{"formula": "Pt7Cu", "sg": "Fm-3m", "case": "Rh substituting for Pt (next to 12 Pt), 1 in 28", "xc": "r²SCAN", "lattice constant a [Å]": 7.796, "mean distance from the doped site to its 12 nearest neighbours [Å]": 2.738, "change in volume per atom [%]": -0.369}
{"formula": "intermetallic ZrNbV4", "sg": "F-43m, no. 216", "case": "substitutional Hf on the Zr site, site fraction 1/4", "xc": "r²SCAN", "lattice constant a [Å]": 7.223, "mean distance from the doped site to its 16 nearest neighbours [Å]": 3.008, "change in volume per atom [%]": -0.282}
{"formula": "intermetallic HfCrCo", "sg": "Amm2, no. 38", "case": "substitutional Fe on the Co site (next to 2 Co, 4 Cr and 6 Hf), site fraction 1/12", "xc": "r²SCAN", "lattice constant a [Å]": 8.199, "lattice constant b [Å]": 4.937, "lattice constant c [Å]": 8.216, "mean distance from the doped site to its 12 nearest neighbours [Å]": 2.667, "change in volume per atom [%]": 0.045}
{"formula": "lead tin selenide Pb5Sn2Se7", "sg": "C2/m, no. 12", "xc": "PBEsol", "lattice constant a [Å]": 13.55, "lattice constant b [Å]": 6.061, "lattice constant c [Å]": 9.585, "density [g/cm³]": 7.781, "mean distance to the nearest neighbour [Å]": 3.001, "β of the conventional cell [°]": 98.15}
{"formula": "intermetallic TaPd11Sn4", "sg": "P4/mmm, no. 123", "case": "middle pair", "xc": "r²SCAN", "lattice constant a [Å]": 8.076, "lattice constant c [Å]": 7.998, "shortest distance between the two Ta atoms [Å]": 3.999}
{"formula": "arsenopyrite-type rhodium diphosphide", "xc": "r²SCAN", "lattice constant a [Å]": 5.766, "lattice constant b [Å]": 5.810, "lattice constant c [Å]": 5.858, "observed": "a = 5.74, b = 5.79, c = 5.83 Å (powder, on the paper's own axes)"}
{"formula": "Pb2CdO2Cl2", "sg": "C2/m, no. 12", "xc": "r2SCAN+rVV10", "lattice constant a [Å]": 12.29, "lattice constant b [Å]": 3.808, "lattice constant c [Å]": 7.676, "density [g/cm³]": 6.984, "mean distance to the nearest neighbour [Å]": 2.359, "mean distance from Cl to its 2 nearest neighbours [Å]": 2.731, "observed": "a = 12.392, b = 3.804, c = 7.658 Å (on the paper's own axes)"}
{"formula": "stannite Cu2HgSnTe4", "case": "substitutional Rh on the Sn site, site fraction 1/4", "xc": "r²SCAN", "lattice constant a [Å]": 6.236, "lattice constant c [Å]": 12.14, "mean distance from the doped site to its 4 nearest neighbours [Å]": 2.546, "change in volume per atom [%]": -2.564}